{"formula": "CaPbTe2", "sg": "P4/mmm", "xc": "DFT-PBE", "remark": "without LO-TO splitting", "highest optical phonon frequency at Γ [1/cm]": 141}
{"formula": "SnK₂GeCl₆", "sg": "Pm", "xc": "SevenNet-0 (machine-learned potential)", "remark": "without LO-TO splitting", "highest optical phonon frequency at Γ [1/cm]": 294}
{"formula": "WMoSe₄ (tungsten molybdenum selenide)", "case": "2D slab, uniaxial ΔL/L0 = +0.75% along the in-plane direction orthogonal to a shortest lattice vector", "xc": "GFN1-xTB (tight binding)", "remark": "without LO-TO splitting", "highest optical phonon frequency at Γ [1/cm]": 307}
{"formula": "TaS₂ (tantalum sulfide)", "case": "2D slab", "xc": "PET-OMat-S (machine-learned potential)", "remark": "without LO-TO splitting", "highest optical phonon frequency at Γ [1/cm]": 392}
{"formula": "BiFe₂AlO₆ (bismuth iron aluminum oxide)", "sg": "R3", "xc": "PET-OMat-S (machine-learned potential)", "remark": "without LO-TO splitting", "highest optical phonon frequency at Γ [1/cm]": 630}
{"formula": "alpha-AlF₃", "xc": "DFT-PBE", "remark": "without LO-TO splitting", "highest optical phonon frequency at Γ [1/cm]": 679}
{"formula": "Nb₄Co₇Ge₆ (niobium cobalt germanide)", "sg": "Im3̄m", "xc": "SevenNet-0 (machine-learned potential)", "remark": "without LO-TO splitting", "highest optical phonon frequency at Γ [1/cm]": 267}
{"formula": "Hg₂SrCO", "sg": "P3m1", "xc": "SevenNet-l3i5 (machine-learned potential)", "remark": "without LO-TO splitting", "highest optical phonon frequency at Γ [1/cm]": 461}
{"formula": "K2TaNbO6", "sg": "P4/mmm", "case": "+2% biaxial strain in the (001) plane", "xc": "DFT-PBEsol", "remark": "without LO-TO splitting", "highest optical phonon frequency at Γ [1/cm]": 838}
{"formula": "Pb₂Si₂CGe₃", "sg": "Pm", "xc": "SevenNet-0 (machine-learned potential)", "remark": "without LO-TO splitting", "highest optical phonon frequency at Γ [1/cm]": 665}
{"formula": "MoWS₄ (molybdenum tungsten sulfide)", "sg": "P6̄m2", "case": "(0001) biaxial strain, ε = +1%", "xc": "GFN1-xTB (tight binding)", "remark": "doubtful: it relaxed to a cell whose proportions differ from the given one's by over 8%; without LO-TO splitting", "highest optical phonon frequency at Γ [1/cm]": 438}
{"formula": "hcp Cu", "case": "(0001) biaxial strain, ε = +0.8%", "xc": "DFT-PBEsol", "remark": "without LO-TO splitting", "highest optical phonon frequency at Γ [1/cm]": 261}
{"formula": "WTe2", "case": "sheet, -1.6% uniaxial strain in its plane, at right angles to a shortest lattice vector", "xc": "DFT-PBE", "remark": "without LO-TO splitting", "highest optical phonon frequency at Γ [1/cm]": 238}
{"formula": "ZrPtSe₄ (zirconium platinum selenide)", "sg": "P2/m", "xc": "SevenNet-0+D3(BJ) (machine-learned potential)", "remark": "without LO-TO splitting", "highest optical phonon frequency at Γ [1/cm]": 206}
{"formula": "CsRbSn₂Cl₆ (cesium rubidium tin chloride)", "sg": "P4/mmm", "xc": "PET-OMAD-S+D3(BJ) (machine-learned potential)", "remark": "without LO-TO splitting", "highest optical phonon frequency at Γ [1/cm]": 253}
{"formula": "rutile SnO₂", "case": "(001) biaxial strain, ε = -1.5%", "observed": "unstrained SnO2 (rutile (cassiterite), P42/mnm): highest zone-centre phonon = 773 cm⁻¹ (Raman)", "xc": "PET-OMat-S (machine-learned potential)", "remark": "without LO-TO splitting", "highest optical phonon frequency at Γ [1/cm]": 729}